DFT results

According to DFT-PBEsol, SrHfO3 perovskite ((111)-oriented film under -2% biaxial strain, space group P21/c, pseudocubic setting with a ≤ b ≤ c) (remark: not checked against measurements) has an a-axis length of 4.030 angstrom, a b-axis length of 4.046 angstrom, a c-axis lattice constant of 4.046 angstrom, a volume per formula unit of 65.91 Å^3, an average cation–anion–cation bond angle between linked octahedra of 155.4 deg and a largest cell-angle deviation Δθ_max from 90° of 1.6 deg.

According to DFT-r2SCAN, layered hexagonal (held flat) GaN with B on 2.08% of the cation sites (stress-free, one quasi-random Ga47BN48 cell) (remark: not checked against measurements) has a cell length a of 3.276 angstrom and a c-axis lattice parameter of 4.828 angstrom.

At the DFT (LDA) level, zincblende AlN with 16.7% Yb cation substitution (zero external stress, random alloy modelled by one Al40Yb8N48 SQS) (remark: not checked against measurements) shows a cell length a of 4.463 angstrom.

Experiment gives In (I4/mmm) a = 4.598 Å (tetragonal, 298 K, face-centred cell). According to RPBE, In (space group I4/mmm) has a cell length a of 3.403 angstrom and a c-axis lattice parameter of 4.973 angstrom.

At the DFT-PBEsol level, Sc-doped wurtzite GaN with Sc on 25% of cation sites ((0001) film, εxx = εyy = +1%, single SQS cell (Ga36Sc12N48)) (remark: not checked against measurements) shows a cell length a of 3.301 angstrom and a c-axis lattice parameter of 5.149 angstrom.

According to DFT (LDA), wurtzite Al0.83Sc0.17N with La on 2.08% of the cation sites (stress-free, one quasi-random Al39Sc8LaN48 cell) (remark: not checked against measurements) has a cell length a of 3.176 angstrom and a c-axis lattice parameter of 4.993 angstrom.

According to r²SCAN+rVV10, Lu-doped, O-deficient anatase TiO2 (2 Lu_Ti + 1 V_O in 16 f.u.) (energetically preferred among sampled configurations, mechanically free, P1 structure, axes a ≤ b of the anatase parent cell) (remark: not checked against measurements) has an a-axis length of 3.798 angstrom, a b-axis length of 3.799 angstrom, a c-axis lattice constant of 9.832 angstrom, a volume per formula unit of 35.46 Å^3 and a largest cell-angle deviation Δθ_max from 90° of 0.1 deg.

At the DFT-r2SCAN level, B1-phase AlN with B occupying 12.5% of cation sites (zero external stress, random alloy modelled by one Al42B6N48 SQS) (remark: not checked against measurements) shows a cell length a of 4.051 angstrom.

According to DFT-PBEsol, Ga-doped anatase TiO2 with 1 Ga on the Ti sublattice and 1 H at interstitial sites per 16 f.u. (energetically preferred among sampled configurations, mechanically free, P1 structure, axes a ≤ b of the anatase parent cell) (remark: not checked against measurements) has an a-axis length of 3.769 angstrom, a b-axis length of 3.776 angstrom, a c-axis lattice constant of 9.580 angstrom, a volume per formula unit of 34.08 Å^3 and a largest cell-angle deviation Δθ_max from 90° of 0.1 deg.

According to DFT-r2SCAN, Be-doped wurtzite Zn0.67Mg0.33O with Be on 8.33% of cation sites (zero external stress, random alloy modelled by one Zn28Mg16Be4O48 SQS) (remark: not checked against measurements) has a cell length a of 3.203 angstrom and a c-axis lattice parameter of 5.097 angstrom.

According to r²SCAN+rVV10, B1-phase Zn0.67Mg0.33O with Sr occupying 8.33% of cation sites (zero external stress, random alloy modelled by one Zn28Mg16Sr4O48 SQS) (remark: not checked against measurements) has a cell length a of 4.326 angstrom.

According to r²SCAN+rVV10, a rutile-based superlattice of TiO2 and SiO2 layered parallel to the (100) plane (3/1 cation-layer period, stress-free, P2/m symmetry, axes of the parent rutile cell) (remark: not checked against measurements) has an a-axis length of 4.513 angstrom, a b-axis length of 4.476 angstrom, a c-axis lattice constant of 2.878 angstrom, a volume per formula unit of 29.06 Å^3 and a largest cell-angle deviation Δθ_max from 90° of 0.6 deg.

According to DFT (LDA), rutile TiO2 ((001) film strained to 25% of the lattice mismatch with IrO2, space group P42/mnm, ideal rutile axes with a ≤ b) (remark: not checked against measurements) has an a-axis length of 4.524 angstrom, a b-axis length of 4.524 angstrom, a c-axis lattice constant of 2.931 angstrom and a volume per formula unit of 29.99 Å^3.

Experimentally, MoP (P-6m2) has a = 3.226 Å (WC-type hexagonal, single crystal, 300 K, single-crystal X-ray diffraction). At the DFT-r2SCAN level, hexagonal molybdenum phosphide shows a cell length a of 3.2352 angstrom and a c-axis lattice parameter of 3.1813 angstrom.

According to DFT (LDA), layered perovskite Sr2TiO4 (Ruddlesden-Popper type) with Ba occupying 4 of the Sr sites in every 4 formula units (lowest arrangement found, stress-free, space group P4/nmm, the ideal Ruddlesden-Popper cell's axes a ≤ b) (remark: not checked against measurements) has an a-axis length of 3.892 angstrom, a b-axis length of 3.892 angstrom, a c-axis lattice constant of 12.738 angstrom, a volume per formula unit of 96.47 Å^3 and an average cation–anion–cation bond angle between linked octahedra of 179.9 deg.

Measurements on LiPd (P-6m2) find a = 2.767, c = 4.131 Å (diffraction). According to DFT-PBEsol, LiPd (space group P-6m2) has a cell length a of 2.7418 angstrom and a c-axis lattice parameter of 4.1452 angstrom.